First-principles data

Task: estimate the r²SCAN result for Fe3Ge (space group Pm-3m) (-2% uniaxial strain along [001]).
Answer: DOS within ~0.2 eV of E$_F$ 0.393 states/eV per atom, Fermi velocity averaged over the Fermi surface 5.265 10⁵ m/s, spin polarization P close to the Fermi level 8.65 % and maximum spin magnetic moment on a single atom 2.728 Bohr magnetons
Experiment gives unstrained Fe3Ge (Pm-3m) an ordered moment of 2.2 μB (for Fe, by magnetisation measurements).

Task: estimate the GGA-PBEsol result for Nb$_4$CrMoB$_4$ (space group P4/m) (cell parameters taken from Nb$_4$CrFeB$_4$).
Answer: DOS within ~0.2 eV of E$_F$ 0.326 states/eV per atom

Task: estimate the WC result for CePt$_2$Zn$_3$ (space group P6/mmm).
Answer: DOS within ~0.2 eV of E$_F$ 1.446 states/eV per atom, spin polarization P close to the Fermi level 49.94 % and maximum spin magnetic moment on a single atom 0.435 Bohr magnetons

Task: estimate the MS0 result for ZrNiSi3 (space group Cmmm).
Answer: DOS within ~0.2 eV of E$_F$ 0.206 states/eV per atom

Q: What does HSE12s give for TaIrNi$_2$ (space group P4/mmm)?
A: The DOS within ~0.2 eV of E$_F$ is 0.397 states/eV per atom, the Fermi velocity averaged over the Fermi surface is 2.775 10⁵ m/s, the Hill shear modulus is 124.2 GPa, the isotropic Young's modulus in the Voigt–Reuss–Hill (VRH) scheme is 324.3 GPa, the stiffness matrix element C11 is 418.4 GPa and the stiffness matrix element C12 is 240.2 GPa.

Task: estimate the WC result for SrAu$_2$In$_2$ (space group P4/nmm).
Answer: DOS within ~0.2 eV of E$_F$ 0.467 states/eV per atom

Q: What does DFT-LDA give for NbRh2Co (space group P4/mmm)?
A: The DOS within ~0.2 eV of E$_F$ is 0.685 states/eV per atom and the Fermi velocity averaged over the Fermi surface is 4.172 10⁵ m/s.

Q: What does r²SCAN give for Sr2Cu3O5 (space group Cmmm) (-1.6% uniaxial strain along [100])?
A: The DOS within ~0.2 eV of E$_F$ is 0.304 states/eV per atom, the E$_{strain}$ is 2.108 meV atom⁻¹ and the uniaxial stress (+ tensile, − compressive) is -3.138 GPa.

Q: What does MS1 give for SrMgHg$_2$In$_2$ (space group P-3m1) (cell parameters taken from SrMgAg$_2$In$_2$)?
A: The DOS within ~0.2 eV of E$_F$ is 0.333 states/eV per atom.

Q: What does GGA-PBEsol give for Hf$_3$Zr$_3$CoSb$_2$ (space group P-62m)?
A: The DOS within ~0.2 eV of E$_F$ is 0.752 states/eV per atom.

Q: What does HSE give for VMnAl$_2$ (space group P4/mmm) (-1.5% (001) biaxial strain)?
A: The DOS within ~0.2 eV of E$_F$ is 0.339 states/eV per atom, the spin polarization P close to the Fermi level is -29.95 % and the maximum spin magnetic moment on a single atom is 3.365 Bohr magnetons.

Task: estimate the vdW-DF3-opt2 result for Sc$_4$AsS$_4$ (space group C2/m).
Answer: DOS within ~0.2 eV of E$_F$ 0.270 states/eV per atom